DFT results

According to DFT (PBE), AgO<sub>3</sub>V in Pbcm has a V/N of 20.9 Å³/atom. When AgO3V (C2/c) is measured, the volume is 14.08 Å³/atom (diffraction). At the r2SCAN+rVV10 level, In<sub>2</sub>Te<sub>3</sub> in Cc shows a V/N of 36.1 Å³/atom. When In2Te3 (F-43m) is measured, the volume is 35.18 Å³/atom (diffraction).